Calculations on cubic elpasolite cesium lanthanum lithium bromide with DFT-PBEsol yield a formation energy of -1.99 eV/atom.
With DFT (r2SCAN), we obtain for TiCrAlC in P63mc, hexagonal (remark: doubtful: it includes the strain energy of another functional's geometry) a formation energy of -0.44 eV/atom.
Calculations on a sheet of In4Se3S with LAK (remark: doubtful: it includes the strain energy of another functional's geometry) yield a formation energy of -0.72 eV/atom.
Calculations on HfTiO4 in P-4m2 with DFT-PBEsol yield a formation energy of -3.30 eV/atom. As measured, HfTiO4 (orthorhombic alpha-PbO2 type, disordered, Pbcn) has a formation enthalpy of -2034 kJ/mol (powder, 298 K, oxide-melt solution calorimetry with tabulated oxide enthalpies).
With PET-MAD-S 1.6+D3(BJ) (machine-learned potential), we obtain for Ga7P3Sb4 in R3m, rhombohedral a formation energy of -0.27 eV/atom.
With DFT-PBE, we obtain for ZrSi3O8 in R3m, rhombohedral a formation energy of -2.86 eV/atom.
Calculations on LiCaHSiO4 in P21, monoclinic with MACE-MPA-0+D3(BJ) (machine-learned potential) yield a formation energy of -2.70 eV/atom.
Calculations on K4ZnP2 in C2221, orthorhombic with WC yield a formation energy of -0.41 eV/atom.